Compound & Symmetry & measured & Functional & Remark & Result \\
\hline
B2 ScCu & Pm-3m & volume = 17.26 Å³/atom (diffraction) & BEEF-vdW & - & volume 18 Å³/atom \\
magnetite (Fe$_{3}$O$_{4}$) & Fd-3m & ordered moment = 3.7 μB (powder, for Fe, 298 K, B (octahedral) site, room temperature uncertain) & vdW-DF3-opt2 & - & spin moment of Fe 3.35 μB \\
cubic BaSnO$_{3}$ & Pm-3m & static permittivity = 18 (perovskite, 298 K) & DFT (PBEsol) & - & static dielectric constant 22 \\
Tb4GaSbS9 & Aea2 & - & rev-vdW-DF2 & - & formation energy -1.7 eV/atom \\
CsCl-type YIr & - & a = 3.4 Å (diffraction) & r2SCANh & - & lattice constant a 3.413 Å \\
MgSiO$_{3}$ ilmenite & - & volume = 8.75 Å³/atom (diffraction) & DFT (PBE) & - & volume 9 Å³/atom \\
monoclinic ZnAs$_{2}$ & - & a = 9.287, b = 7.691, c = 8.01 Å (X-ray diffraction, on the paper's own axes) & DFT (r2SCAN) & - & lattice constant a 9.266 Å; lattice constant b 7.694 Å; lattice constant c 8.026 Å; cell angle β 102.51 degrees \\
rhombohedral LuCo$_{3}$ & R-3m & - & r2SCAN+D4 & - & formation energy -0.2 eV/atom \\
CrCl2 & Pnnm & volume = 23.00 Å³/atom (diffraction) & HSE06+D3 & D3 may have made this false & volume 22 Å³/atom \\
B2 YMg & Pm-3m & C44 = 39 GPa & LAK & - & elastic constant C33 65.1 GPa; elastic constant C44 49.2 GPa; elastic constant C66 49.2 GPa \\
PrScO3 & Pnma & PrScO3 (Pnma): static permittivity = 29 (film, along b, microwave microscopy) & DFT (PBE) & - & static dielectric constant 28 \\
CaC2-type BaO$_{2}$ & - & volume = 16.52 Å³/atom (diffraction) & DFT (PBE) & - & volume 17 Å³/atom \\
B2 RuGa & - & - & MS2 & - & spin moment of Ru 0.00 μB \\
orthorhombic Sb$_{2}$S$_{3}$ & - & formation enthalpy = -36 kcal/mol (298 K) & r2SCAN+rVV10, corrected for spin-orbit coupling & - & formation energy -0.3 eV/atom \\
cubic DyAs & Fm-3m & formation enthalpy = -78.1 kcal/mol (NaCl structure) & optB86b-vdW & - & formation energy -1.6 eV/atom \\
orthorhombic CaGa$_{2}$O$_{4}$ & Pna2$_{1}$ & CaGa2O4 (phase not stated): static permittivity = 10.6 (ceramic, microwave frequency, sintered at 1275 C) & r2SCAN+D4 & - & static dielectric constant 12 \\